First-principles data

- NiBeSi (space group P4/nmm): DFT-r2SCAN (remark: the magnetic order is undecided) maximum magnetic moment on an individual atom 0.10 Bohr magnetons, net magnetization 0.04 T, absolute DOS spin polarization at E$_{F}$ 4 %, energy advantage of parallel spin alignment over the best alternative arrangement 1.1 meV per magnetic atom
- BaYAlTiO$_{6}$ (space group Cm), (11$\bar{2}$) slab: DFT-r2SCAN γ$_{surf}$ 1.26 J m-2
- ZnGaPS (space group P3m1): HSE06 with spin-orbit coupling where it matters, at 300 K n-type DOS effective mass m$_{d}$* at the HSE06 level 2.23 m_0
- HfGe$_{3}$O$_{8}$ (space group C2/m): DFT-HSE06 theoretical E$_{g}$^dir 3.98 eV, mass density 7.21 g cm⁻³, energy above the convex hull of competing phases 86 meV atom⁻¹
- MgSb$_{2}$ (space group I4$_{1}$22), temperature: 300, mass of: Mg, mass: 112.4: Boltzmann equation in r2SCAN+rVV10, with Mg's mass set to 112.4 κ$_{l}$,avg (300 K, BTE, r2SCAN, mass of one element modified) 2.11 W/m·K, maximum directional κ$_{L}$ at 300 K from the r2SCAN phonon Boltzmann transport equation with one element's mass modified 2.74 W/m·K, smallest principal component of the lattice thermal conductivity tensor at 300 K from the Boltzmann transport equation with r²SCAN and a modified mass for one element 1.79 W/m·K, lattice thermal conductivity anisotropy κ$_{max}$/κ$_{min}$ at 300 K with one element's mass changed (BTE, r2SCAN) 1.53, r2SCAN BTE isotope-pure κ$_{ph}$ at T = 300 K, averaged over directions, with one element assigned a different mass 2.13 W/m·K, mean phonon Γ/ω at 300 K (r2SCAN BTE, atomic mass of one species altered) 1.63 %
- LiLuTi$_{2}$O$_{6}$ (space group Pmc2$_{1}$): DFT-r2SCAN shear modulus G 83 GPa, tensile modulus 213 GPa
- Cs2ZnSnTe4 (space group C2/c): r2SCAN+rVV10 net magnetic moment μ 0.00 μB/atom
- Cs4Ba3Bi(CO3)4SeF3 (space group Pmm2): rev-vdW-DF2 net magnetic moment μ 0.00 μB/atom
- Y2AlTe2Cl5 (space group C2/m): DFT-HSE06 theoretical energy gap 3.18 eV
- Ag$_{2}$CuSbTe$_{4}$ (space group I$\bar{4}$2m): Ziman's formula (on r2SCAN's electron-phonon coupling, with PBEsol's spin-orbit correction) (1/ρ)(dρ/dT) of the phonon-limited resistivity at 300 K in r2SCAN with any SOC correction 0.341 % per K
- Cu$_{3}$Au$_{2}$ (space group I4/mmm), (103) slab: r2SCAN+rVV10 electron work function 4.74 eV
- HfS$_{3}$ (space group P2$_{1}$/m): HSE06+D3 E$_{form}$ -1.41 eV atom⁻¹
- ZnAl2GeN4 (space group Pmn21), temperature: 300: Boltzmann equation in the hybrid HSE06 average κ$_{L}$ at 300 K (HSE06, BTE) 72.13 W/m·K, phonon thermal conductivity κ$_{ph}$ at 300 K in the direction of poorest heat conduction, calculated with HSE06 64.0 W/m·K, ratio of maximum to minimum directional lattice thermal conductivity at 300 K from the Boltzmann transport equation with HSE06 1.19, phonon ⟨Γ/ω⟩ at 300 K (HSE06, BTE) 0.43 %, fractional contribution of the wave-like channel to κ$_{ph}$ at T = 300 K (BTE, HSE06 force constants) 0.22 %
- RbSiAsTe (space group P6$_{3}$mc): DFT-r2SCAN E$_{form}$ -0.59 eV atom⁻¹
- MgGa$_{2}$SiAs$_{4}$ (space group I$\bar{4}$2m): r2SCAN+rVV10 E$_{form}$ -0.41 eV atom⁻¹
- AsP$_{7}$ (space group P1): DFT-HSE06 theoretical E$_{g}$^dir 2.04 eV, mass density 3.08 g cm⁻³
- chalcopyrite CuFeS$_{2}$: Boltzmann equation in the hybrid HSE06 (remark: without scattering by spins) ratio of maximum to minimum directional lattice thermal conductivity at 300 K from the Boltzmann transport equation with HSE06 1.05, smallest eigenvalue of κ$_{lat}$ (HSE06, phonon BTE, T = 300 K) 8.86 W/m·K, orientation-averaged phonon thermal conductivity at 300 K calculated with the HSE06 hybrid functional 9.01 W/m·K [measured: thermal conductivity 5.7 W/(m K) (300 K)]
- SrHfV$_{2}$O$_{8}$ (space group C2/c): r2SCAN+U E$_{form}$ -3.01 eV atom⁻¹
- LiAg$_{3}$ (space group P6$_{3}$/mmc): DFT-r2SCAN theoretical energy gap 0.00 eV
- (PH$_{4}$)Cl·3HF (space group P1): r2SCAN+rVV10 bulk modulus B$_{0}$ 17 GPa
- Sr$_{2}$Bi$_{2}$O$_{7}$ (space group Imma): DFT-r2SCAN theoretical energy gap 0.79 eV
- Hg2GaTe3I (space group Cm): r2SCAN+rVV10 average volume per atom 35.1 Å^3/atom
- GaRh3O6 (space group R3), temperature: 300: Boltzmann equation in r2SCAN average κ$_{L}$ (r2SCAN, 300 K) 30.8 W/m·K, minimum over directions of the lattice thermal conductivity κ$_{l}$ at 300 K from r2SCAN Boltzmann transport 29.47 W/m·K, max-to-min anisotropy ratio of the phonon thermal conductivity at 300 K from r²SCAN BTE calculations 1.07, mean relative phonon linewidth at 300 K (BTE, r2SCAN) 0.70 %, proportion of κ$_{L}$ due to wave-like phonon tunnelling at 300 K (Boltzmann equation, r2SCAN) 1.00 %
- ZnGeTeO$_{6}$ (space group P312), temperature: 300: DFT-HSE06 component of the lattice thermal conductivity tensor along c at 300 K (DFT-HSE06, BTE) 4.50 W/m·K